Ca<sub>3</sub>KSbO<sub>6</sub> (R-3c) / r2SCAN+SOC / r2SCAN gap with the coupling: 3.78 eV
PbTi2O5 (Pmmn) / r2SCAN+SOC / r2SCAN gap with the coupling: 2.72 eV
C<sub>15</sub>H<sub>18</sub>F<sub>2</sub>O<sub>4</sub> (P2<sub>1</sub>) / r2SCAN+SOC / r2SCAN gap with the coupling: 4.69 eV
calcium fluoride (CaF<sub>2</sub>) (P-62m) / r2SCAN+SOC / r2SCAN gap with the coupling: 7.84 eV; vs experiment: CaF2 (Fm-3m): band gap = 12.0 eV